DFT results

With DFT-PBEsol, we obtain for the (111) surface of α-Sn [Fd-3m] (3.8 Å film, hydrogen-capped) a calculated lowest direct bandgap of 0.636 eV. In experiments on bulk Sn (Fd-3m), the band gap is 0 eV (at an unstated temperature).

Calculations on high-pressure rhombohedral KO<sub>3</sub>Cl(11-20) (t<sub>film</sub> = 17.1 Å) with r²SCAN+D3(BJ) yield a calculated lowest direct bandgap of 5.580 eV. Experiment gives bulk KO3Cl (P21/m) a band gap of 8.0 eV (reflection and photoemission yield spectra).